tetragonal Ta₂Ir₂AlSb (#122) | r2SCAN | V/N: 19.0 Å³ per atom
Mg2CdTe3 (Cc) | r²SCAN+D3(BJ)-ATM | V/N: 33.8 Å³ per atom
monoclinic KRuOCl₄ (#12) | r²SCAN+D3(BJ) | V/N: 21.6 Å³ per atom
orthorhombic Ni₁₀Si₂Se₃S (#38) | r²SCAN+D3(BJ) | V/N: 13.5 Å³ per atom
Hf6CO2 (P-31m) | SevenNet-0 (machine-learned potential) | V/N: 15.6 Å³ per atom
hexagonal Dy₃PdIn₅ (#189) | MACE-MPA-0 (machine-learned potential) | V/N: 24.5 Å³ per atom
tetragonal BaAg₂Bi₂ (#129) | r2SCAN | V/N: 29.4 Å³ per atom
cubic ZrAuAl (#216) | r2SCAN | V/N: 20.8 Å³ per atom
tetragonal NbN (#109) | PBEsol | V/N: 10.7 Å³ per atom; vs observed: NbN (Fm-3m): volume = 10.50 Å³/atom (diffraction)
InGa3AlP5 (Cm) | HSE06 | V/N: 21.4 Å³ per atom
orthorhombic Ca₂Zn₄Al₃Sn (#21) | r2SCAN | V/N: 19.8 Å³ per atom
tetragonal Ba₄Ru₄As₃PF₄ (#107) | PBEsol | V/N: 19.9 Å³ per atom
hexagonal Sr₃NBi (#194) | r2SCAN | V/N: 29.7 Å³ per atom
monoclinic In₄GaP₂Sb₃ (#5) | PBEsol (remark: doubtful: it relaxed to a cell whose proportions differ from the given one's by over 8%) | V/N: 29.5 Å³ per atom
monoclinic La₄BiAs₂Te (#10) | r2SCAN | V/N: 32.5 Å³ per atom
MoReS2Te2 (Imm2) | PET-OMat-S (machine-learned potential) | V/N: 22.2 Å³ per atom